Formula & Symmetry & Case & Functional & ε$_s$ & observed \\
\hline
hexagonal barium chloride & - & - & DFT-PBEsol & 11 & BaCl2 (Pnma): static permittivity = 11.4 (293 K, anhydrous) \\
rhombohedral gallium fluoride & - & on the lattice of AlF3 & DFT-PBE & 7 & - \\
GaAl3N4 & Pm & +2% biaxial strain in the (010) plane, other dimensions held & DFT-PBEsol & 10 & - \\
cesium chloride & Pm$\bar{3}$m, No. 221 & - & DFT-PBE & 10 & static permittivity = 6.68 (4.2 K) \\